Calculated properties

SbO<sub>2</sub>F [Cmc2<sub>1</sub>, #36] by hybrid DFT (HSE06) -> calculated E<sub>g</sub>^dir 3.56 eV
RhSeI [F-43m, #216] by hybrid DFT (HSE06) -> calculated E<sub>g</sub>^dir 1.84 eV
double perovskite Sr<sub>2</sub>InTaO<sub>6</sub> by hybrid DFT (HSE06) -> calculated E<sub>g</sub>^dir 2.24 eV; vs experiment: band gap = 3.84 eV (powder, diffuse reflectance)
lithium tungsten oxide [P2<sub>1</sub>/c, #14] by hybrid DFT (HSE06) -> calculated E<sub>g</sub>^dir 6.89 eV, ρ 4.49 g/cm3, E<sub>compound</sub> − E<sub>competing</sub> phases 20 meV/atom
Cs<sub>3</sub>LiVS<sub>5</sub> [C2/m, #12] by DFT (PBE) -> calculated E<sub>g</sub>^dir 1.22 eV
CsK<sub>2</sub>As<sub>7</sub> [R3, #146] by hybrid DFT (HSE06) -> calculated E<sub>g</sub>^dir 2.27 eV
CsBeAs [P6<sub>3</sub>/mmc, #194] by DFT (r2SCAN) -> calculated E<sub>g</sub>^dir 1.10 eV
KAs<sub>3</sub>O<sub>4</sub>Cl<sub>2</sub> [P1, #1] by r2SCANh -> calculated E<sub>g</sub>^dir 4.75 eV, ρ 3.07 g/cm3, E<sub>compound</sub> − E<sub>competing</sub> phases 42 meV/atom
EuSO4·H2O [P1] by DFT (r2SCAN) -> calculated E<sub>g</sub>^dir 1.20 eV
RbBiS<sub>2</sub> [R-3m, #166] by DFT (PBE) -> calculated E<sub>g</sub>^dir 1.73 eV
PbMnF<sub>6</sub> [R-3m, #166] by hybrid DFT (HSE06) -> calculated E<sub>g</sub>^dir 4.54 eV
AgP<sub>3</sub> [I-42d, #122] by hybrid DFT (HSE06) -> calculated E<sub>g</sub>^dir 1.19 eV
Be2(CO3)F2 [Pba2] by hybrid DFT (HSE06) -> calculated E<sub>g</sub>^dir 8.62 eV
Mn2NBr [P4/mmm] by r2SCAN+rVV10 -> calculated E<sub>g</sub>^dir 0.19 eV
HfOSe [P2<sub>1</sub>3, #198] by DFT (PBE) -> calculated E<sub>g</sub>^dir 3.07 eV
Mg3CdS4 [R-3m] by hybrid DFT (HSE06) -> calculated E<sub>g</sub>^dir 3.31 eV, ρ 3.57 g/cm3, E<sub>compound</sub> − E<sub>competing</sub> phases 46 meV/atom
bismuth oxyselenide [Pnma, #62] by hybrid DFT (HSE06) -> calculated E<sub>g</sub>^dir 2.23 eV
K<sub>5</sub>Ag<sub>3</sub>O<sub>4</sub> [Fmm2, #42] by hybrid DFT (HSE06) -> calculated E<sub>g</sub>^dir 2.98 eV
Cs<sub>2</sub>SiAs<sub>2</sub> [Ibam, #72] by DFT (r2SCAN) -> calculated E<sub>g</sub>^dir 1.85 eV
Na3As-type trirubidium antimonide by HSEsol -> calculated E<sub>g</sub>^dir 0.73 eV, calculated E<sub>g</sub>^SOC 0.55 eV, ρ 3.32 g/cm3, E<sub>compound</sub> − E<sub>competing</sub> phases -69 meV/atom; vs experiment: Rb3Sb (cubic): density = 3.64 g/cm³ (X-ray density); Rb3Sb (cubic, Li3Bi type, Fm-3m): band gap = 1.0 eV (p-type); Rb3Sb (β, cubic): band gap = 1.0 eV
CsCdBS3 [Aem2] by hybrid DFT (HSE06) -> calculated E<sub>g</sub>^dir 3.33 eV
thallous bromide [I4<sub>1</sub>md, #109] by hybrid DFT (HSE06) -> calculated E<sub>g</sub>^dir 3.35 eV; vs experiment: TlBr (CsCl structure, Pm-3m): smallest direct gap = 3.02 eV (4.2 K, X6+ to X6-)
Na<sub>3</sub>LiBe<sub>4</sub>F<sub>12</sub> [Ia-3, #206] by hybrid DFT (HSE06) -> calculated E<sub>g</sub>^dir 10.37 eV
Na<sub>8</sub>La<sub>2</sub>O<sub>7</sub> [R-3m, #166] by DFT (r2SCAN) -> calculated E<sub>g</sub>^dir 2.94 eV